GGA-PBEsol gives Li2WF6 [P312] (remark: doubtful: the average over energy may be far from the value at the Fermi level itself, and can even change the other way) a density of states within about 0.4 eV of the Fermi level of 0.899 states/eV per atom.

GGA-PBEsol predicts that D019 Ni<sub>3</sub>Sn (+2% [0001] uniaxial strain) has a density of states within about 0.2 eV of the Fermi level of 0.619 states/eV per atom, an energy relative to the unstrained cell of 3.931 meV/atom and a uniaxial stress, positive in tension of 5.027 GPa.

r²SCAN predicts that rhombohedral CuGaSi<sub>2</sub>O<sub>6</sub> [R3] (at 20 gigapascals) has a mean electron effective mass of 0.41 m_e.

HSE predicts that BaMgLaTaO6 [F-43m] has a volume of 13.0 Å³/atom.

r²SCAN predicts that tetragonal TaAg<sub>8</sub> [I4/mmm] (remark: doubtful) has a volume of 17.5 Å³/atom.

MS-B86bl gives orthorhombic BaP<sub>2</sub>O<sub>4</sub>H<sub>4</sub> [Ccce] (-1% [001] uniaxial strain) a mean electron effective mass of 0.74 m_e.

MEAM (force field) gives Co3Ni [P-6m2] (-0.5% biaxial strain in the (0001) plane) a volume of 11.0 Å³/atom.

r²SCAN gives triclinic Co<sub>2</sub>PdPtNi<sub>5</sub> [P1] a lattice constant a of 3.629 Å, a lattice constant b of 5.673 Å, a lattice constant c of 5.710 Å, a density of 11.20 g/cm³ and a mean distance to the nearest neighbour of 2.472 Å.

HSE gives Ti6GaN [R-3] (remark: doubtful: it includes the strain energy of another functional's geometry) a formation energy of -0.67 eV/atom.

PBEsol+DMFT gives monoclinic HfTaNb<sub>2</sub>O<sub>8</sub> [C2/m] a largest lasting moment of a d shell in the paramagnet of 0.394 μB, a largest instantaneous moment of a d shell of 1.518 μB and a mass enhancement of the quasiparticles of 1.320.

optB88-vdW gives trigonal SnGeTe<sub>3</sub> [P-31m] (biaxially strained by -1% in the (0001) plane) a density of states within about 0.2 eV of the Fermi level of 0.424 states/eV per atom, an energy relative to the unstrained cell of 1.341 meV/atom and a mean in-plane stress, positive in tension of -0.661 GPa.

r²SCAN predicts that trigonal SrCd<sub>5</sub>Bi<sub>4</sub> [P-3m1] has a density of 7.944 g/cm³, a mean distance to the nearest neighbour of 3.058 Å, a lattice constant a of 4.758 Å, a lattice constant c of 15.84 Å and a mean distance from the Cd site to its first shell of neighbours of 3.119 Å.

vdW-DF-cx gives tetragonal C<sub>3</sub>H<sub>9</sub>In [P4<sub>2</sub>/n] (at 3 gigapascals) a mean electron effective mass of 0.81 m_e.

HSE predicts that monoclinic CrGeF<sub>4</sub> [C2/c] (at 3 gigapascals) has a volume of 13.6 Å³/atom.

HSE predicts that rhombohedral SrNiPdSi [R3m] has a calculated band gap of 0.00 eV.

MACE-MPA-0 (machine-learned potential) gives Ti2RhNi8 [C2/m] a formation energy of -0.32 eV/atom.

HSE predicts that rhombohedral MgHf<sub>2</sub>Pt<sub>4</sub>Zn [R-3m] has a density of states within about 0.2 eV of the Fermi level of 0.394 states/eV per atom.

GGA-PBEsol predicts that tetragonal TaVMoGa<sub>4</sub> [I-4m2] has a volume of 14.9 Å³/atom.

GGA-PBEsol predicts that C15 HfCo<sub>2</sub> has an elastic constant C44 of 119.0 GPa, a largest spin moment on one atom of 0.162 μB, a Poisson's ratio (Hill average) of 0.270, a longitudinal speed of sound in a polycrystal of 5.112 km/s, a transverse speed of sound in a polycrystal of 2.869 km/s and an elastic Debye temperature of 404.9 K. In experiments on HfCo2 (Fd-3m), the Debye temperature is 368 K (from elastic constants).

rev-vdW-DF2 gives MnTe2 [Cmce] a formation energy of -0.18 eV/atom. In the lab, MnTe2 (Pa-3) shows a formation enthalpy of -124.7 kJ/mol (powder, 298 K, EMF with liquid electrolyte).

r²SCAN+D4 gives monoclinic P<sub>2</sub>S<sub>3</sub> [P2<sub>1</sub>/m] a reflectance at 589 nm of 53.23 %, a refractive index at 589 nm of 3.595, an extinction coefficient at 589 nm of 3.104, a refractive index at 193 nm of 1.656 and an extinction coefficient at 193 nm of 1.792.

HSE predicts that orthorhombic TiV<sub>2</sub>CrN<sub>4</sub> [Imma] (Imma ordering, 62% unlike pairs) (remark: doubtful) has a calculated band gap of 0.00 eV.

r²SCAN gives monoclinic Mg3N4PbSr [Cm] (-3% [001] uniaxial strain) a volume of 14.4 Å³/atom.

HSE gives MgAuAs [P63/mmc] (on the lattice of MgAuP) a density of states within about 0.2 eV of the Fermi level of 0.107 states/eV per atom.

HSE predicts that monoclinic TiSi<sub>2</sub>O<sub>6</sub> [C2] (+2.4% [010] uniaxial strain) has a calculated smallest direct gap of 6.092 eV.

HLE17 predicts that 1T-NbS2 [P-3m1] (at 1 GPa) has a density of states within about 0.2 eV of the Fermi level of 0.685 states/eV per atom and a mean Fermi velocity of 3.856 10⁵ m/s.

GGA-PBEsol predicts that orthorhombic Ti<sub>3</sub>Nb<sub>2</sub>Ru<sub>3</sub> [Cmmm] (under +3% shear between [010] and [100]) has a density of states within about 0.2 eV of the Fermi level of 0.699 states/eV per atom, an energy relative to the unstrained cell of 3.073 meV/atom and a shear stress of 2.169 GPa.

PET-OMAD-S (machine-learned potential) gives monoclinic Zr<sub>2</sub>Hf<sub>2</sub>Ge<sub>3</sub> [C2/m] a formation energy of -0.48 eV/atom.

HSE predicts that orthorhombic HfO<sub>2</sub> [Pbcn] (-0.75% [001] uniaxial strain) has a longest distance from Hf to its first shell of neighbours of 2.153 Å and a mean transverse strain of 0.206 %.

DFT-LDA gives monoclinic TiSi<sub>4</sub>C<sub>4</sub>Sn [Cm] a density of states within about 0.2 eV of the Fermi level of 0.305 states/eV per atom.

SevenNet-l3i5 (machine-learned potential) predicts that SrCu3O4 [Pm-3n] has a bulk modulus of 147 GPa.

BLYP predicts that monoclinic SrWF<sub>6</sub> [C2/m] (remark: doubtful: it includes the strain energy of another functional's geometry) has a formation energy of -3.05 eV/atom.